Calculated properties

compound	symmetry	case	functional	remark	result	measured
monoclinic K$_{2}$FeNiCl$_{6}$	C2, No. 5	-	M06-SX	-	theoretical band gap 3.19 eV	-
skutterudite IrAs$_{3}$	-	Co replacing Ir, 1 in 8	DFT (PBEsol)	-	substitution energy 0.48 eV	-
delafossite CuGaO$_{2}$	R$\bar{3}$m, No. 166	Au replacing Ga, 14.3% Au	hybrid DFT (HSE06)	-	theoretical widest gap near the Fermi level 1.749 eV; theoretical gap between filled and empty levels 1.749 eV; net spin moment of the cell 2 μB; largest spin moment on one atom 0.919 μB	undoped CuGaO2 (R-3m): band gap 2.55 eV (powder, optical absorption)
tetragonal In$_{4}$AlP$_{3}$Sb$_{2}$	I$\bar{4}$m2, No. 119	(100)-oriented surface, 6.4 Å film	DFT (r2SCAN)	-	theoretical band gap 0.26 eV	-
Pb5S2SeTe2	Imm2	(010) surface, 9.3 Å film	hybrid DFT (HSE06)	-	theoretical band gap 1.31 eV	-
tetragonal MnFe$_{2}$PdNi$_{2}$	P4mm, No. 99	(110)-oriented surface, 3.7 Å film	hybrid DFT (HSE06)	-	density of states within about 0.2 eV of the Fermi level 0.234 states/eV per atom; largest spin moment on one atom 4.312 μB	-
tetragonal SrLa$_{4}$	I4/mmm, No. 139	(101)-oriented surface, 11.0 Å film	hybrid DFT (HSE06)	-	work function 2.79 eV	-
Sc8Ag4ZnCd3	Fmm2	-	DFT (PBEsol)	-	volume 19.9 Å³/atom	-
trigonal Ni$_{2}$AgAl$_{3}$	P3m1, No. 156	neutral Ni antisite on the Ag site, 24-atom cell	DFT-LDA	-	density of states within about 0.4 eV of the Fermi level 0.531 states/eV per atom	-
trigonal Ta$_{3}$Mo$_{3}$Al$_{2}$C$_{4}$	P$\bar{3}$m1, No. 164	neutral vacancy on the Ta sublattice (3-fold site), 48-atom cell, from the pure elements	hybrid DFT (HSE06)	doubtful: it includes the strain energy of another functional's geometry	formation energy 3.29 eV	-
monoclinic Y$_{5}$CS$_{5}$	C2/m, No. 12	(100)-oriented surface, 17.2 Å film	DFT (r2SCAN)	-	mean distance to the nearest neighbour 2.610 Å; distance between the film's outermost nuclei 15.81 Å; shortest distance between two atoms 2.384 Å	-
Ru5Al6	C2/m	neutral Ru vacancy (site 3 of 3), 33-atom cell	r²SCAN+D3(BJ)-ATM	-	density of states within about 0.4 eV of the Fermi level 0.555 states/eV per atom	-
benitoite-type BaSi$_{4}$O$_{9}$	-	Bi replacing Si (6-fold site), 1 in 8	DFT (PBEsol)	doubtful: two programs disagree under PBEsol	substitution energy 6.45 eV	-
tetragonal V$_{4}$Co$_{5}$Sb$_{5}$	I$\bar{4}$, No. 82	-	DFT (r2SCAN)	-	lattice constant a 9.026 Å; lattice constant c 5.747 Å	-
monoclinic Mn$_{4}$PSb$_{2}$As	Pm, No. 6	-	DFT (PBEsol)	-	volume 15.1 Å³/atom	-
orthorhombic Rh$_{2}$Sb	Pnma, No. 62	(100)-oriented surface, 5.7 Å film	DFT (PBEsol)	-	work function 4.59 eV	-
tetragonal Sr$_{2}$TeH$_{2}$	I4/mmm, No. 139	-	optB88-vdW	-	theoretical smallest direct gap 2.062 eV	-
rhombohedral AuCoS$_{2}$	R$\bar{3}$m, No. 166	(10$\bar{1}$0)-oriented surface, 3.8 Å film	hybrid DFT (HSE06)	-	magnetic moment 0.17 μB/atom	-
trigonal MgLaNi$_{2}$Ga$_{2}$	P$\bar{3}$m1, No. 164	(11$\bar{2}$0)-oriented surface, 4.2 Å film	HSE12s	-	density of states within about 0.2 eV of the Fermi level 0.581 states/eV per atom	-
WTi2O6	P-31m	(10-10) surface, 12.9 Å film	DFT (PBEsol)	doubtful: the cell isn't fully relaxed	work function 3.27 eV	-
monoclinic SnGeSb$_{4}$Te$_{8}$	Pm, No. 6	2D form, 1 layer	DFT-LDA	doubtful	ionization potential 5.36 eV	-
Cd4Hg2Se3Te3	P3m1	Ag substituting for Hg (next to 1 Se and 3 Te), 1 in 6	DFT (r2SCAN)	-	substitution energy 0.44 eV	-
tetragonal Ca$_{4}$SnP	P4/mmm, No. 123	neutral Ca antisite on the Sn site, 24-atom cell, from the pure elements	rev-vdW-DF2	doubtful: it includes the strain energy of another functional's geometry	formation energy 5.13 eV	-
orthorhombic AuBiOS	Cmme, No. 67	Mg replacing Bi, 1 in 8	DFT (PBEsol)	-	density of states within about 0.4 eV of the Fermi level 0.129 states/eV per atom	-